{"compound": "ordered Sn0.5Ge2.5N4", "space_group": "F-43m, No. 216", "method": "HSE06@PBE", "calculated bandgap energy [eV]": 2.5}
{"compound": "Ti-W compound Ti2W5", "space_group": "Fmmm, No. 69", "system": "+2% [100] uniaxial strain", "method": "PET-OMAD-S (machine-learned potential)", "total energy per atom referenced to zero strain [meV/atom]": 3.999, "uniaxial stress σ (positive in tension) [GPa]": 4.124}
{"compound": "AuAgTe4", "space_group": "P2/c", "method": "GGA-PBEsol", "V/N [Å^3/atom]": 27, "experiment": "volume 27.81 Å³/atom (diffraction)"}
{"compound": "ScInN2", "space_group": "P4/mmm", "method": "LDA", "V/N [Å^3/atom]": 12}
{"compound": "SrBiO2I", "space_group": "Cmcm", "method": "PBEsol+D3", "electron effective mass [m_e]": 0.53}
{"compound": "Pd-Au compound PdAu", "space_group": "R-3m, No. 166", "system": "+1.5% isotropic strain within the (0001) plane", "method": "GGA-PBEsol", "strain perpendicular to the (0001) plane [%]": -1.474}
{"compound": "tetragonal perovskite SrRuO3", "space_group": "I4/mcm, No. 140", "system": "+1% isotropic strain within the (001) plane", "method": "r²SCAN", "density of states N(E) averaged over approximately EF ± 0.2 eV [states/eV per atom]": 0.250, "spin polarization near the Fermi level [%]": -94.80, "largest local magnetic moment (spin contribution) [μB]": 1.104, "experiment": "unstrained SrRuO3 (Pnma): ordered moment 1.4 μB (for Ru, neutron powder diffraction)"}
{"compound": "Sr-Sn compound Sr4Sn3", "space_group": "I-43d, No. 220", "system": "lattice fixed to that of Sr4Bi3", "method": "GGA-PBEsol", "density of states N(E) averaged over approximately EF ± 0.4 eV [states/eV per atom]": 1.177}
{"compound": "WMoS3Se", "space_group": "P3m1", "method": "vdW-DF", "calculated bandgap energy [eV]": 1.0}
{"compound": "Ba2Fe4P3Br3", "space_group": "Amm2, No. 38", "system": "-3% [100] uniaxial strain", "method": "GGA-PBEsol", "longest P bond length in the first coordination shell [Å]": 2.352, "average transverse strain [%]": 1.153}
{"compound": "tungsten selenide (WSe2)", "system": "two-dimensional (2D) nanosheet", "method": "GGA-PBEsol", "calculated bandgap energy [eV]": 1.7}
{"compound": "ordered Ge0.25Si0.75", "space_group": "P-4m2, No. 115", "system": "-1.5% isotropic strain within the (001) plane", "method": "GW (G0W0 from PBE)", "calculated bandgap energy [eV]": 0.7}